First-principles data

When LaHBr in No. 166 is calculated with r2SCAN+D4, the net magnetization is 0.00 μB/atom.
We ran r²SCAN on KNa2BN2 in No. 139 and found that its elongation of the equilibrium crystal shape is 1.62, its flatness of the equilibrium crystal habit is 1, its proportion of the equilibrium particle surface occupied by the dominant facet type is 83 %, its Wulff-shape surface energy Σγ_hkl A_hkl/ΣA_hkl is 0.58 J/m2, its energy of formation for a particle 5 nanometres in size is -0.594 eV atom⁻¹ and its equilibrium morphology sphericity is 0.862.
When the neutral N vacancy in LuWN2 in No. 194 (N-rich conditions) is calculated with r²SCAN, the ΔEf is 0.33 eV.
We ran r²SCAN on AgBiCl4 in No. 13 and found that its volume is 27.6 Å³/atom.
When AlZr4Se8 in No. 216 is calculated with r²SCAN, the modulus of rigidity (G) is 27 GPa and the tensile modulus is 71 GPa.
We ran PBEsol on InZr4N3 in No. 194 and found that its modulus of rigidity (G) is 113 GPa and its tensile modulus is 281 GPa.
When the (101) surface of TlCu4Se3 in P4/mmm is calculated with PBEsol, the surface energy is 0.33 J/m2.
When the (301) Ni8Al surface in No. 139 is calculated with RPBE, the O adsorption energy (RPBE) is 0.049 eV.
We ran r²SCAN on TbAgTe2 in No. 113 and found that its volumetric mass density is 7.23 g cm⁻³ and its energy above the convex hull of competing phases is 2 meV atom⁻¹.
We ran HSE06 on BiAl72O72N23 in P3m1 and found that its calculated electronic band gap Eg with SOC included is 2.37 eV.
We ran G0W0 with the Bethe-Salpeter equation (from r2SCAN) on NaInSi2O6 in C2/c (remark: estimated for the indirect exciton, with the direct one at 6.46 eV) and found that its calculated optical gap E_opt from G_0W_0 plus the Bethe-Salpeter equation is 6.32 eV.
When CuBe2GaS4 in No. 121 is calculated with DD-r2SCANH with spin-orbit coupling, the calculated bandgap energy is 3.71 eV.
We ran r²SCAN on GaZr7N8 in No. 225 and found that its volume is 11.8 Å³/atom.
When an interstitial Co atom in NiCu3 in No. 221 is calculated with r²SCAN, the relaxation volume of one Co interstitial is 22.3 Å3 and the Co-induced change in net cell magnetic moment (one atom added) is 2.91 μB.
We ran r2SCAN+rVV10 on famatinite Cu3SbS4 in I-42m and found that its volume is 19.1 Å³/atom. When it is measured, the volume is 19.55 Å³/atom (diffraction).
We ran r²SCAN on the (11-1) surface of Ag2NiF4 in P21/c and found that its surface energy is 0.56 J/m2.